PBEsol run on ZrSnSe4, two-dimensional structure, under an in-plane biaxial strain of +1.2% finished: mean distance to the nearest neighbour = 2.689 Å, height between the outermost atoms = 3.151 Å, shortest distance from Sn to its first shell of neighbours = 2.699 Å, longest distance from Sn to its first shell of neighbours = 2.790 Å
PET-OMat-S (machine-learned potential) run on ordered Sn0.25Ge0.75 [P-3m1, no. 164], (0001) in-plane biaxial strain of +0.8% (remark: without LO-TO splitting) finished: top optical phonon = 259 cm⁻¹
PBE run on WGeSi [I4mm], +1.5% biaxial strain in the (001) plane finished: density of states within about 0.2 eV of the Fermi level = 0.161 states/eV per atom, mean Fermi velocity = 4.623 10⁵ m/s, energy relative to the unstrained cell = 8.720 meV/atom, mean in-plane stress, positive in tension = 6.187 GPa
MACE-MPA-0 (machine-learned potential) run on ZrTaSi [Pnma, no. 62] finished: lowest optical phonon at the zone centre (negative if imaginary) = 92.05 cm⁻¹
PET-MAD-S 1.6 (machine-learned potential) run on YInN2 [P4/mmm, no. 123], -2% [110] uniaxial strain finished: volume = 13.6 Å³ per atom
PET-OMAD-S (machine-learned potential) run on ordered Si0.5Ge0.5 [Imm2, no. 44], (100) in-plane biaxial strain of -0.75% finished: energy relative to the unstrained cell = 1.276 meV/atom, mean in-plane stress, positive in tension = -1.253 GPa
PBEsol run on Mg2AsCl [P3m1, no. 156], (0001) in-plane biaxial strain of +1.2% finished: calculated smallest direct gap = 1.246 eV
revTPSS run on potassium hexafluoroantimonate [P4_2/mcm, no. 132], at 2.5 GPa finished: mean electron mass = 0.95 electron masses
MACE-MPA-0 (machine-learned potential) run on delta-ZrH2 [Fm-3m] finished: volume = 9.3 Å³ per atom [measured: ZrH2 (I4/mmm): volume 9.25 Å³/atom (diffraction)]
GW (G0W0@PBE) run on 3R-molybdenum diselenide [R3m, no. 160] finished: calculated smallest direct gap = 2.002 eV [measured: MoSe2 (P63/mmc): smallest direct gap 1.54 eV (spectroscopic ellipsometry)]
PET-OMat-S (machine-learned potential) run on CuAu-ordered In0.5Ga0.5P [P-4m2, no. 115], -0.75% [110] uniaxial strain finished: lowest optical phonon at the zone centre (negative if imaginary) = 76.44 cm⁻¹
r2SCAN+D4 run on ordered AlAs0.75Sb0.25 [Cm, no. 8] finished: calculated smallest direct gap = 1.558 eV